HSE06 hybrid DFT predicts that Cs3Ta3O6(BO3)2 (P31m) has a calculated electronic band gap of 4.2 eV.

an optimally tuned hybrid with spin-orbit coupling predicts that Na2ZnTiSe4 (I-4) has a calculated electronic band gap of 3.0 eV.

HSE06 hybrid DFT predicts that Li2CaPbF6 (Fm-3m) has a calculated electronic band gap of 6.5 eV.

r2SCAN+rVV10 predicts that Tl4BaV2O8 (Cm) has a calculated electronic band gap of 2.9 eV.

HSE06 hybrid DFT predicts that SmBiV2O8 (I-4m2) (remark: 4f levels left out) has a calculated electronic band gap of 4.4 eV.

r2SCAN meta-GGA gives RuSi4 (R-3m) a calculated electronic band gap of 0.0 eV.

HSE06 hybrid DFT gives KNO (P-1) a calculated electronic band gap of 3.9 eV.

HSE06 hybrid DFT gives Cs2KBiCl6 (R-3) a calculated electronic band gap of 5.0 eV. In experiments on Cs2KBiCl6 (Fm-3m), the optical gap is 3.35 eV (powder, diffuse reflectance).